1. Ga$_{2}$SSe (No. 164): rev-vdW-DF2 formation energy -0.61 eV/atom
2. Cd$_{2}$SeTe$_{2}$Zn (No. 36): HSE06+D3 formation energy -0.56 eV/atom
3. Ba3Si6O9N4 (P3): DFT-HSE06 formation energy -2.51 eV/atom
4. Ge$_{5}$Ni$_{3}$Sc$_{2}$ (No. 36): DFT-r2SCAN formation energy -0.52 eV/atom
5. 1T-titanium disulphide: r²SCAN+D4 formation energy -1.52 eV/atom [measured: formation enthalpy -407 kJ/mol, or -1.406 eV/atom (powder, thermochemical tables of Kubaschewski et al.)]
6. CuLaSe$_{3}$Sr (No. 62): DFT-r2SCAN formation energy -1.82 eV/atom
7. BGe$_{2}$Ru$_{2}$Sr (No. 123): DFT-r2SCAN formation energy -0.48 eV/atom
8. LiAlSe2 (Pna21): DFT-HSE06 formation energy -1.24 eV/atom
9. Mg3Ir4Sn (Pmmm): DFT-r2SCAN formation energy -0.38 eV/atom
10. In$_{9}$Ni$_{2}$ (No. 191): r²SCAN+rVV10 formation energy -0.07 eV/atom
11. Hf$_{7}$O$_{16}$Zr (No. 1): r²SCAN+rVV10 formation energy -3.84 eV/atom
12. Al$_{4}$Ba$_{7}$Ge$_{9}$ (No. 42): DFT-r2SCAN formation energy -0.62 eV/atom
13. N$_{4}$SnSr$_{4}$ (No. 2): DFT-HSE06 formation energy -0.50 eV/atom
14. Ag$_{3}$CuIr$_{4}$O$_{32}$S$_{8}$ (No. 12): DFT-HSE06 formation energy -1.05 eV/atom
15. BaCd2O3 (Pmmn): DFT-r2SCAN formation energy -1.77 eV/atom
16. CoSiV$_{6}$ (No. 200): DFT-r2SCAN formation energy -0.30 eV/atom
17. BaCeI6 (P-31c): r²SCAN+rVV10 formation energy -1.51 eV/atom
18. C$_{8}$GeLa$_{8}$Zn$_{7}$ (No. 8): DFT-r2SCAN formation energy -0.39 eV/atom
19. CdS$_{5}$Zn$_{4}$ (No. 156): HSE06+D3 formation energy -0.90 eV/atom
20. F$_{5}$MoTl$_{2}$ (No. 62): r²SCAN+U formation energy -2.40 eV/atom
21. Al$_{7}$Mg$_{5}$O$_{16}$ (No. 10): r²SCAN+rVV10 formation energy -3.16 eV/atom
22. Co3Ni5 (Cmmm): DFT-r2SCAN formation energy 0.00 eV/atom
23. BaCu$_{2}$Mg$_{5}$ (No. 71): DFT-r2SCAN formation energy -0.05 eV/atom
24. O$_{8}$Ta$_{3}$V (No. 8): DFT-r2SCAN formation energy -2.86 eV/atom